Simulation summary

SbOF (P2₁, #4) / SevenNet-l3i5+D3(BJ) (machine-learned potential) / cell volume per atom 16.5 Å^3/atom [measured: SbOF (Pnma): volume = 16.62 Å³/atom (diffraction)]
ordered Cd₀.₈Hg₀.₂S₀.₈Se₀.₂ (R3m, #160) / r2SCAN / calculated band gap 0.55 eV
Y-Cu-Pt compound Y₂CuPt (Fm3̄m, #225) / r2SCAN / DOS within ~0.2 eV of E_F 0.586 states/eV per atom / mean carrier speed at the Fermi energy 5.813 10⁵ m/s / direction-averaged Drude plasma frequency 5.287 eV / direction-averaged resistivity scaling figure of merit (ρ_0λ) 11.16 10⁻¹⁶ Ω m²
TaWSi₂C₄ (P3m1, #156) / AM05 / cell volume per atom 11.7 Å^3/atom
beryllium zinc sulfide BeZn₃S₄ (Amm2, #38) / DD-r2SCANH / calculated band gap 4.52 eV
LaSnSbSe₆ (P312, #149) / MACE-MPA-0 (machine-learned potential) / min. optical phonon freq. at Γ (imag. as negative) 28.27 cm^-1
strontium yttrium ruthenium germanide SrYRu₂Ge₂ (P4mm, #99) / r2SCAN / basal-plane ρ_e-ph at 300 K 95.41 μΩ cm / phonon-limited resistivity along the c axis at 300 K 95.72 μΩ cm / EPC constant λ 0.408 / conduction-electron mean free path at 300 K 2.714 nm
ordered VW₀.₅Mo₀.₅ (Fm3̄m, #225) / PBEsol (remark: without LO-TO splitting) / highest-frequency Γ mode without LO–TO splitting 295 cm^-1